DFT results

ZrSnO4 (Cmmm); r2SCAN+rVV10; bulk modulus: 214 GPa
HoNiGe3 (Cmmm); r2SCAN meta-GGA; bulk modulus: 109 GPa
LiCd2GaS4 (I-42m); r2SCAN+rVV10; bulk modulus: 54 GPa
Li4Ni3Mn3W2O16 (Cm); r2SCAN+U; bulk modulus: 132 GPa
BiP5 (Cmc21); r2SCAN+rVV10; bulk modulus: 28 GPa
GaMoO4 (C2/m); r2SCAN+U+rVV10; bulk modulus: 249 GPa
Hf2MoAl (P4/mmm); r2SCAN meta-GGA; bulk modulus: 136 GPa
BiNiVO5 (P-1); r2SCAN+U; bulk modulus: 68 GPa
CaPtAl (Pnma); r2SCAN meta-GGA; bulk modulus: 90 GPa
AgPTe (Pnma); r2SCAN meta-GGA; bulk modulus: 49 GPa
Ti2NiB2 (P4/mbm); r2SCAN meta-GGA; bulk modulus: 227 GPa
Bi2Se3 (R-3m); DFT-LDA; bulk modulus: 44 GPa; vs measured: bulk modulus 53 GPa (rhombohedral tetradymite, 300 K, high-pressure powder XRD)